Simulation summary

PBE0 run on cubic PbHfO3 (Pm-3m) finished: calculated band gap = 4.21 eV; vs experiment: PbHfO3 (perovskite, Pbam): band gap = 3.4 eV (optical measurement)
TASK run on In3GaSe4 (I422, tetragonal), at a pressure of 0.5 GPa finished: calculated band gap = 0.65 eV
GGA-PBEsol run on AlCNi3 (Pm-3m), -1.5% biaxial strain in the (001) plane finished: calculated band gap = 0.00 eV
r²SCAN run on MgCd3Se4 (Amm2, orthorhombic), +3% axial strain along [100] at fixed cross-section finished: calculated band gap = 1.34 eV
rev-vdW-DF2 run on Ge2SnC3 (P3m1, trigonal) finished: calculated band gap = 0.00 eV
r²SCAN run on MnCo7 (Cmm2, orthorhombic), +1% [100] uniaxial strain finished: calculated band gap = 0.00 eV
GW (G0W0 from PBEsol) run on Mg2CdZnO4 (P3m1), at 3 GPa finished: calculated band gap = 2.20 eV
HSE06@PBE run on K2SbNbO6 (P4/mmm, tetragonal) finished: calculated band gap = 2.23 eV
GGA-PBE run on Ga6P3AsSb2 (Pm, monoclinic) (remark: doubtful: so small a gap may close between the k-points) finished: calculated band gap = 0.02 eV
GGA-PBEsol run on K2PbCuI6 (Fm-3m, cubic) finished: calculated band gap = 0.00 eV
PBE0 run on HfSi2GeO8 (P-1, triclinic) finished: calculated band gap = 5.45 eV
B3LYP run on In5P4As (R3m, rhombohedral) finished: calculated band gap = 1.01 eV
r²SCAN run on InGa4As3Sb2 (Cm) finished: calculated band gap = 0.30 eV
GW (G0W0 from PBE) run on LiCu3O2 (R-3m, rhombohedral), at a pressure of 2.5 GPa finished: calculated band gap = 1.83 eV
LDA run on rubidium aluminate (Fd-3m, cubic), (110) plane strained biaxially by +3%, remaining dimensions unchanged finished: calculated band gap = 2.79 eV
HSE06@PBE run on SnCdO2 (P4mm, tetragonal) finished: calculated band gap = 1.12 eV